{"formula": "tetragonal Hg4 S1 Se3", "sg": "P-4m2, tetragonal", "xc": "DFT (r2SCAN)", "bulk modulus [GPa]": 49}
{"formula": "CuPt-ordered InGaP2", "xc": "r²SCAN+rVV10", "bulk modulus [GPa]": 78}
{"formula": "orthorhombic La1 Sn2", "sg": "Cmmm, orthorhombic", "xc": "r²SCAN+rVV10", "bulk modulus [GPa]": 53}
{"formula": "tetragonal Mg1 Ru2 Sc3", "sg": "P4/mmm, tetragonal", "xc": "DFT (PBEsol)", "bulk modulus [GPa]": 86}
{"formula": "monoclinic Ca2 Cu1 Pt1", "sg": "P21/m, monoclinic", "xc": "DFT (r2SCAN)", "bulk modulus [GPa]": 53}
{"formula": "monoclinic Ag1 Sb1 Te1", "sg": "C2/m, monoclinic", "xc": "DFT (r2SCAN)", "bulk modulus [GPa]": 26}
{"formula": "orthorhombic Ba1 Cu2 In5", "sg": "Immm, orthorhombic", "xc": "DFT (r2SCAN)", "bulk modulus [GPa]": 55}
{"formula": "GaAl4As5", "sg": "Imm2", "xc": "DFT (r2SCAN)", "bulk modulus [GPa]": 75}
{"formula": "triclinic Cu1 Pd16 Se31", "sg": "P1, triclinic", "xc": "DFT (r2SCAN)", "bulk modulus [GPa]": 52}
{"formula": "monoclinic Fe1 Li2 O12 Sc1 Si4", "sg": "C2, monoclinic", "xc": "r²SCAN+U", "bulk modulus [GPa]": 114}
{"formula": "Er2NpO6", "sg": "P42/mnm", "xc": "r²SCAN+U", "bulk modulus [GPa]": 163}
{"formula": "rock-salt lanthanum monosulfide", "xc": "DFT (r2SCAN)", "bulk modulus [GPa]": 85, "observed": "bulk modulus 83 GPa (fcc)"}
{"formula": "hexagonal Ca2 Hg1 N1", "sg": "P63/mmc, hexagonal", "xc": "DFT (r2SCAN)", "bulk modulus [GPa]": 43}
{"formula": "Au2RhIn", "sg": "P4/mmm", "xc": "DFT (r2SCAN)", "bulk modulus [GPa]": 161}
{"formula": "orthorhombic K5 O4 Sc1", "sg": "Pmmn, orthorhombic", "xc": "DFT (r2SCAN)", "bulk modulus [GPa]": 39}
{"formula": "monoclinic Fe5 Ni6 Si1", "sg": "C2/m, monoclinic", "xc": "DFT (r2SCAN)", "bulk modulus [GPa]": 194}
{"formula": "monoclinic Hf1 Pb1 Se4 Tl2", "sg": "C2/c, monoclinic", "xc": "r²SCAN+rVV10", "bulk modulus [GPa]": 44}
{"formula": "monoclinic F16 Mn7", "sg": "C2/m, monoclinic", "xc": "r²SCAN+U", "bulk modulus [GPa]": 63}
{"formula": "trigonal Cu1 Ga3 Pr2", "sg": "P3m1, trigonal", "xc": "DFT (r2SCAN)", "bulk modulus [GPa]": 65}
{"formula": "In2SbSe", "sg": "P4/mmm", "xc": "DFT (PBEsol)", "bulk modulus [GPa]": 59}
{"formula": "rhombohedral Mg4 S1 Se3", "sg": "R3m, rhombohedral", "xc": "r²SCAN+rVV10", "bulk modulus [GPa]": 53}
{"formula": "rhombohedral N5 Sc4 Ti1", "sg": "R-3m, rhombohedral", "xc": "r²SCAN+rVV10", "bulk modulus [GPa]": 233}
{"formula": "monoclinic B16 Co1 W15", "sg": "C2, monoclinic", "xc": "DFT (r2SCAN)", "bulk modulus [GPa]": 352}
{"formula": "trigonal Ag1 O6 Te1 V1", "sg": "P-31c, trigonal", "xc": "r²SCAN+U", "bulk modulus [GPa]": 86}
{"formula": "Rb2Te2", "sg": "P-62m", "xc": "r²SCAN+rVV10", "bulk modulus [GPa]": 14}
{"formula": "rhombohedral Gd2 Ni7", "sg": "R-3m, rhombohedral", "xc": "DFT (r2SCAN)", "bulk modulus [GPa]": 146}
{"formula": "cubic Au1 Os1 Sc2", "sg": "Fm-3m, cubic", "xc": "r²SCAN+rVV10", "bulk modulus [GPa]": 153}
{"formula": "sellaite (magnesium fluoride)", "xc": "r²SCAN+rVV10", "bulk modulus [GPa]": 108, "observed": "bulk modulus 101.9 GPa (298 K, ultrasonic pulse superposition)"}
{"formula": "orthorhombic Au1 Sn1 Y2", "sg": "Amm2, orthorhombic", "xc": "DFT (r2SCAN)", "bulk modulus [GPa]": 78}
{"formula": "triclinic Li3 O10 Ti2 V3", "sg": "P-1, triclinic", "xc": "r²SCAN+U", "bulk modulus [GPa]": 98}
{"formula": "CaAlSiH", "sg": "P3m1", "xc": "DFT (r2SCAN)", "bulk modulus [GPa]": 58}
{"formula": "tetragonal Ga2 Mn1", "sg": "P4/mmm, tetragonal", "xc": "DFT (PBEsol)", "bulk modulus [GPa]": 115}